We ran vdW-DF3-opt2 on Ir₃Ti₂Mg (P4/mmm, no. 123) and found that its volume is 15 Å³/atom.
We ran GGA-PBEsol on K₂TeS₂ (Cmc2₁, no. 36) and found that its calculated smallest direct gap is 1.082 eV.
We ran PBEsol+DMFT on hexagonal SnFe₃ and found that its largest lasting moment of a d shell in the paramagnet is 1.883 μB, its largest instantaneous moment of a d shell is 2.380 μB and its mass enhancement of the quasiparticles is 5.077.
We ran AM05 on Cu₃Rh (Pmm2, no. 25) and found that its volume is 12 Å³/atom.
When cubic boron monophosphide ((111) in-plane biaxial strain of -1.2%) is calculated with GW (G₀W₀@PBE), the calculated smallest direct gap is 4.090 eV. Experimentally, BP (F-43m) has a smallest direct gap of 4.25 eV (film, photo- and electroreflectance).
We ran PET-OMat-S (machine-learned potential) on CaSn2Sb (P4/mmm) (-4.5% biaxial strain in the (001) plane) (remark: without LO-TO splitting) and found that its highest zone-center phonon is 180 cm-1.
We ran PET-OMat-S (machine-learned potential) on Zn₂PdNiAs₂ (P4̄m2, no. 115) (+1.5% axial strain in the [100] direction) and found that its volume is 17 Å³/atom.
When B20 GaPd is calculated with r2SCAN+rVV10, the volume is 15 Å³/atom. In experiments on it, the volume is 14.68 Å³/atom (295 K, diffraction).
When B₅P₂AsSb₂ (C2, no. 5) is calculated with PET-OMat-S (machine-learned potential), the shear modulus (Hill average) is 109.0 GPa, the Young's modulus (Hill average) is 252.1 GPa, the Poisson's ratio (Hill average) is 0.157, the Vickers hardness (empirical estimate) is 16.45 GPa, the longitudinal speed of sound in a polycrystal is 7.347 km/s and the transverse speed of sound in a polycrystal is 4.687 km/s.
We ran OFR2 on Ru₂Ta₂CN₃ (Pmm2, no. 25) (remark: doubtful: it includes the strain energy of another functional's geometry) and found that its formation energy is -0.4 eV/atom.
We ran r2SCAN+D3(BJ)-ATM on BeCdO2 (I-42d) (at 3 GPa) (remark: without LO-TO splitting) and found that its highest zone-center phonon is 733 cm-1.
We ran r2SCAN+D3(BJ) on MgCdHgZnTe4 (Pm) and found that its formation energy is -0.6 eV/atom.
When VNbMgO₂F₈ (Cm, no. 8) is calculated with r2SCAN+D3(BJ), the formation energy is -3.2 eV/atom.
We ran AM05 on SnZrBa₂O₆ (Fm3̄m, no. 225) (P = 1.5 GPa) and found that its volume is 14 Å³/atom.
When ordered In₀.₂₅Ga₀.₅Al₀.₂₅P₀.₇₅Sb₀.₂₅ (Cm, no. 8) is calculated with GGA-PBEsol, the formation energy is -0.3 eV/atom.
We ran r²SCAN on AlGaInP₃ (P3m1, no. 156) ((0001) in-plane biaxial strain of +0.5%) and found that its strain normal to the (0001) plane is -0.243 %.